DFT results

AsPPdRb2 [No. 11], +2.4% biaxial (001) strain at constant perpendicular cell length by PBEsol (remark: doubtful) → ε(0) 14
titanium hafnium boride TiHf2B6 [No. 191] by r2SCAN → formation energy -1.1 eV per atom
BrCdSb [No. 11], in the CdSbI lattice by PET-OMAD-S+D3(BJ) (machine-learned potential) (remark: without LO-TO splitting) → highest phonon wavenumber at q = 0 (without LO–TO splitting) 186 1/cm
Al2Mg2Se3Te2 [No. 164] by rev-vdW-DF2 → unit-cell parameter a 4.056 Å, lattice parameter c 16.55 Å, theoretical density 4.187 g/cc, average nearest-neighbor distance ⟨dNN⟩ 2.537 Å
Ni-Pd-Zn compound NiPd2Zn [No. 225] by PBEsol → total magnetic moment per atom 0.1 μB/atom
PbZnS2 [R-3m] by LDA (remark: without LO-TO splitting) → highest phonon wavenumber at q = 0 (without LO–TO splitting) 275 1/cm
magnesium tungsten sulfide MgWS4 [No. 13], (100) in-plane biaxial strain of -4.5% by r2SCAN → lowest q = 0 optical phonon frequency ν_opt (minus sign if imaginary) 46.93 1/cm
FeCo4Pd [P3m1], on the lattice of FeCo4Ni by PBEsol → lowest q = 0 optical phonon frequency ν_opt (minus sign if imaginary) 76.31 1/cm
Ir-Ga compound IrGa2 [No. 225] by optB88-vdW → single-crystal elastic constant C44 20.65 GPa, Poisson's ratio (Voigt–Reuss–Hill average) 0.424, longitudinal wave speed cL in a polycrystal 3.767 km/s, transverse acoustic velocity vT in polycrystalline form 1.372 km/s, Debye temperature from elastic constants 178.2 K
hexagonal tungsten carbide [No. 187], uniaxial [0001] strain of +1.6% by HSE06 → mean atomic volume 10 A^3/atom [measured: unstrained WC (P-6m2): volume 10.38 Å³/atom (300 K, diffraction)]
Heusler Co2FeSi, -3.6% axial strain along [001] at fixed cross-section by HSE06 (remark: without LO-TO splitting) → highest phonon wavenumber at q = 0 (without LO–TO splitting) 356 1/cm
Zr-Au-Li compound ZrAuLi [No. 107] by r2SCAN → G_VRH 22.88 GPa, Young's modulus (Voigt–Reuss–Hill average) 63.52 GPa, single-crystal elastic constant C11 98.17 GPa, single-crystal elastic constant C12 91.25 GPa, single-crystal elastic constant C13 83.84 GPa, single-crystal elastic constant C33 153.9 GPa
Ti3Nb2Zn [Cmmm], on the lattice of Ti3Mo2Zn by r2SCAN → density of electronic states g(E) within roughly 0.2 eV on either side of the Fermi level 1.192 states/eV per atom, Drude ħω_p (rms average over x, y and z) 4.766 eV, direction-averaged ρλ 7.875 10⁻¹⁶ Ω m²
Rb2Se3Si [No. 2] by PBEsol → electron band mass 0.90 mₑ
MgZnPt2O6 [R3] by r2SCAN+D3(BJ) → electron band mass 1.34 mₑ
alpha-calcium fluoride, uniaxial [111] strain of -1.5% by LDA → mean atomic volume 13 A^3/atom [measured: unstrained CaF2 (Fm-3m): volume 13.59 Å³/atom (diffraction)]
Ta-V-Mo compound Ta2V3Mo [No. 166] by PBEsol → bulk modulus B 225 GPa
Br5H2In [No. 1] by r2SCAN+D3(BJ) (remark: without LO-TO splitting) → highest phonon wavenumber at q = 0 (without LO–TO splitting) 2385 1/cm
GeLa4O18SiTi4 [No. 8] by r2SCAN (remark: doubtful: the cell and its end members may not have kept one structure) → ΔE_mix vs. C2/m La2Ti2SiO9 and C2/m La2Ti2GeO9 -0.633 meV per atom
NbGe2 [I4/mmm] by LDA → density of electronic states g(E) within roughly 0.2 eV on either side of the Fermi level 0.305 states/eV per atom, Fermi velocity averaged over the Fermi surface 6.952 10⁵ m/s, G_VRH 129.0 GPa, Young's modulus (Voigt–Reuss–Hill average) 306.7 GPa, single-crystal elastic constant C11 261.0 GPa, single-crystal elastic constant C12 131.6 GPa
CoO2Pd delafossite by HSE06 → mean atomic volume 10 A^3/atom
Lu-Ni-Al compound LuNi4Al [No. 216] by PET-OMat-S (machine-learned potential) → longitudinal wave speed cL in a polycrystal 4.981 km/s, transverse acoustic velocity vT in polycrystalline form 2.511 km/s, Debye temperature from elastic constants 353.4 K
Ca-Zn compound Ca4Zn [No. 139] by PBEsol → lowest q = 0 optical phonon frequency ν_opt (minus sign if imaginary) 67.52 1/cm
nickel platinum fluoride NiPtF6 [No. 148] by HSE06 → highest Γ-point phonon frequency of the simulation cell 641.2 1/cm, maximum local spin moment 1.804 Bohr magnetons